First-principles data

- Mg3AlN3 in #160, compare: mixture: DFT-PBEsol GGA-PBEsol atomic volume 11.85 Å3/atom, PBEsol formation enthalpy ΔHf at 0 K -0.930 eV/atom
- TiPdSb in F-43m, compare: mixture: DFT-PBEsol GGA-PBEsol atomic volume 19.45 Å3/atom, PBEsol formation enthalpy ΔHf at 0 K -0.509 eV/atom, maximum local magnetic moment (PBEsol) 0.37 Bohr magnetons
- LiPd2Ag2 in #166, compare: mixture: DFT-PBEsol GGA-PBEsol atomic volume 14.97 Å3/atom, PBEsol formation enthalpy ΔHf at 0 K -0.173 eV/atom
- HfGeSi in #63, compare: mixture: DFT-PBEsol GGA-PBEsol atomic volume 16.67 Å3/atom, PBEsol formation enthalpy ΔHf at 0 K -0.611 eV/atom
- Th3C2As in P-3m1, compare: mixture: DFT-PBEsol GGA-PBEsol atomic volume 21.16 Å3/atom, PBEsol formation enthalpy ΔHf at 0 K -0.642 eV/atom
- NiHg in Pm-3m, compare: mixture: DFT-PBEsol GGA-PBEsol atomic volume 14.74 Å3/atom, PBEsol formation enthalpy ΔHf at 0 K 0.118 eV/atom [observed: NiHg (P4/mmm): volume 13.99 Å³/atom (diffraction)]
- LiCu2Si in #225, compare: elements: DFT-PBEsol GGA-PBEsol atomic volume 11.45 Å3/atom, PBEsol formation enthalpy ΔHf at 0 K -0.252 eV/atom [observed: volume 12.04 Å³/atom (diffraction)]
- PbBiTe in #156, compare: mixture: DFT-PBEsol GGA-PBEsol atomic volume 32.19 Å3/atom, PBEsol formation enthalpy ΔHf at 0 K 0.008 eV/atom